Calculated properties

DyPdSb (space group P6_3mc, no. 186) by r2SCAN meta-GGA (remark: 4f levels left out) => calculated band gap 0.0 eV
Sr2Mn2O5 (space group Pbam, no. 55) by r2SCAN meta-GGA => calculated band gap 1.6 eV
Mn2Fe21B6 (space group Fm-3m) by r2SCAN meta-GGA => calculated band gap 0.0 eV
LiCuO (space group I4/mmm) by HSE06 hybrid DFT => calculated band gap 2.3 eV
LuSb3O9 (space group Cc) by HSE06 hybrid DFT => calculated band gap 3.2 eV
Ag2CdSiTe3Se (space group P1, no. 1) by GW (G₀W₀@r2SCAN) => calculated band gap 1.6 eV
Hg2BeTe3 (space group Imm2, no. 44) by HSE06 hybrid DFT => calculated band gap 0.9 eV
hematite (iron(III) oxide) by HSE06 hybrid DFT => calculated band gap 3.4 eV; vs experiment: band gap 2.0 eV (hematite (corundum type), literature experiment)
cubic potassium hexachlorotellurate (space group Fm-3m, no. 225) by HSE06 hybrid DFT => calculated band gap 3.1 eV
ZrRhBi (space group F-43m) by QSGW => calculated band gap 1.2 eV
Cu2BeGeSe4 (space group I-4, no. 82) by r2SCAN meta-GGA => calculated band gap 0.6 eV
Ti3Ni4As4 (space group Immm) by r2SCAN meta-GGA => calculated band gap 0.0 eV
Y2PtZn (space group P2_1/m, no. 11) by r2SCAN meta-GGA => calculated band gap 0.0 eV
CdZn4Se4S (space group Imm2) by HSE06 hybrid DFT => calculated band gap 2.3 eV
kesterite Ag2ZnGeS4 by HSE06 hybrid DFT => calculated band gap 2.2 eV; vs experiment: Ag2ZnGeS4 (phase not stated): band gap 2.5 eV (powder)
alpha-GaPO4 (space group P3121) by DD-r2SCANH with spin-orbit coupling => calculated band gap 9.2 eV; vs experiment: band gap 7.1 eV
zinc sulphate (space group I-4, no. 82) by HSE06 hybrid DFT => calculated band gap 6.7 eV
KScSiO4 (space group Pnma, no. 62) by r2SCAN meta-GGA => calculated band gap 4.8 eV
Zn2SnS4 (space group I-42m, no. 121) by HSE06 hybrid DFT => calculated band gap 2.8 eV
tetragonal thallium indium diselenide (space group I4/mcm, no. 140) by HSE06 hybrid DFT => calculated band gap 1.1 eV; vs experiment: band gap 1.21 eV (single crystal, indirect)
CuIn3Sb2Te2 (space group P-4m2, no. 115) by r2SCAN+rVV10 => calculated band gap 0.1 eV
Li2HgCl4 (space group I-42m, no. 121) by HSE06 hybrid DFT => calculated band gap 4.3 eV
SrCaP2 (space group P-62m, no. 189) by HSE06 hybrid DFT => calculated band gap 1.1 eV
NbMo2O6 (space group P42/mnm) by HSE06 hybrid DFT => calculated band gap 0.7 eV